First-principles data

UTaO₅ (#28)
functional: r²SCAN+rVV10
largest atomic moment: 0.86 μB
magnetisation: 0.00 T
lead of parallel spins over the best other order: -10 meV per magnetic atom

Ti₄Ni₃ (#191)
functional: DFT (r2SCAN)
density: 6.43 g/cm³
energy above competing phases: 30 meV/atom
cohesive energy: 4.99 eV/atom
states at Fermi level: 0.90 per eV per atom

Rb₂NiF₄ (#139)
functional: hybrid DFT (HSE06)
calculated band gap: 6.3 eV

bismuth phosphate (BiPO₄) (#11)
functional: DFT (r2SCAN)
net moment: 0.0 μB/atom

NiMn(BO₃)₂ (#148)
functional: DFT (r2SCAN)
volume: 8 Å³/atom

P-gold(I) bromide
functional: r²SCAN+rVV10
volume: 27 Å³/atom
measured: volume = 28.02 Å³/atom (diffraction)

LaMnCuGe₂ (#66)
functional: DFT (r2SCAN)
net moment: 0.0 μB/atom

NdBi₂O₄I (#123)
functional: DFT-PBE
remark: 4f levels left out
calculated least direct gap: 1.63 eV

Co7Pt (P-6m2)
functional: DFT-PBE
volume: 12 Å³/atom

NbIrGe (#62)
functional: DFT (r2SCAN)
shear modulus: 103 GPa
Young's modulus: 269 GPa

NdMnCuGe2 (P42/mmc)
functional: DFT (r2SCAN)
volume: 18 Å³/atom

MnCrRh2O6 (P1), start: r²SCAN
functional: DFT (r²SCAN)
band gap of the r2SCAN run from which G0W0 starts: 0.29 eV